DFT results

At the HSE06 level, HfSnSe2Te2 [C2/m] shows a calculated band-gap energy of 0.00 eV. According to r2SCAN, Cu₂HgSnSe₂S₂ [Fmm2, #42] has a mixing energy relative to Cu₂HgSnSe₄ and Cu₂HgSnS₄ in the I4̄2m structure of 5.878 meV/atom. At the r2SCAN level, Ce substituting for Ti in LiNbO3-type ZnTiO3 [R3c] (1 in 8) shows a calculated maximum gap around the Fermi energy of 2.341 eV and a calculated ε(lowest unoccupied) − ε(highest occupied) of 2.341 eV. Measurements on undoped ZnTiO3 (R-3) find a band gap of 3.06 eV. According to HSE06, MgZnO2 [I-42d] (under +0.75% of biaxial strain in the (001) plane) has a calculated maximum gap around the Fermi energy of 3.687 eV and a calculated ε(lowest unoccupied) − ε(highest occupied) of 3.687 eV. As measured, MgZnO2 (alloy, P63mc) has a band gap of 4.5 eV (film). At the LDA level, the point defect Bi_S⁰ in AuBiOS [Cmme, #67] (32-atom cell, from the pure elements) (remark: doubtful: it includes the strain energy of another functional's geometry) shows a formation energy of 2.22 eV. At the GW (G₀W₀@r2SCAN) level, the point defect Va_S⁰ (site 1 of 3) in Cd₄Hg₂S₅Te [C222, #21] (24-atom cell) shows a calculated maximum gap around the Fermi energy of 2.067 eV and a calculated ε(lowest unoccupied) − ε(highest occupied) of 2.067 eV. At the HSE06 level, the (11-20) surface of YAgAl4Ge2 [R-3m] (4.2 Å film) shows a calculated band-gap energy of 0.00 eV. At the PET-OMAD-S (machine-learned potential) level, the point defect Va_Au⁰ (4-fold site) in Ba₂Au₃Ga₄Ge [P4̄m2, #115] (30-atom cell, from the pure elements) shows a formation energy of 0.92 eV. According to PBEsol, the (1 0 0) face of Pb₂AuI₇ [P1̄, #2] (12.9 Å film) has a VBM depth below vacuum of 5.85 eV. At the HSE06@PBE level, the point defect I_Br (site 1 of 3) in C₆NH₆Br₃ [P2₁/m, #11] (1 in 6) shows a calculated maximum gap around the Fermi energy of 4.405 eV and a calculated ε(lowest unoccupied) − ε(highest occupied) of 4.405 eV. According to PET-OMat-S+D3(BJ) (machine-learned potential), Rb₄SSe [P4/mmm, #123] has a G_H of 6.72 GPa, a VRH-averaged elastic modulus E of 17.71 GPa, an elastic tensor component C11 of 24.36 GPa, an elastic tensor component C12 of 13.65 GPa, an elastic tensor component C13 of 10.31 GPa and an elastic tensor component C33 of 27.74 GPa. At the HSE06 level, the (100) surface of CoIn5 [I4/mcm] (10.4 Å film) shows a work function of 4.02 eV. At the PBEsol level, Cs₂K₄I₅Br [Amm2, #38] shows a ΔH_f of -1.66 eV/atom. According to r2SCAN+SOC, the point defect Va_Sn⁰ (site 3 of 3) in Sn₃Ge₁₃ [Cm, #8] (48-atom cell, Sn-rich) (remark: doubtful: it includes the strain energy of another functional's geometry) has a formation energy of 1.61 eV. At the r2SCAN+rVV10 level, TiNb [P4/nmm] shows a density of states within about 0.2 eV of the Fermi energy of 1.563 states/eV per atom and a mean Fermi velocity ⟨v_F⟩ of 3.453 10⁵ m/s. According to r2SCAN+SOC, the (010) surface of Y3C [Immm] (7.4 Å film) has a density of states within about 0.2 eV of the Fermi energy of 0.785 states/eV per atom.